Calculated properties

orthorhombic SiO$_2$ (C222$_1$) by HSE06 -> calculated min. direct gap 7.507 eV; vs lab value: SiO2 (P42/mnm): optical gap = 8.75 eV (single crystal, 290 K, optical absorption threshold)
tetragonal ZrS$_2$ (I4$_1$/amd) by r2SCAN -> calculated min. direct gap 0.895 eV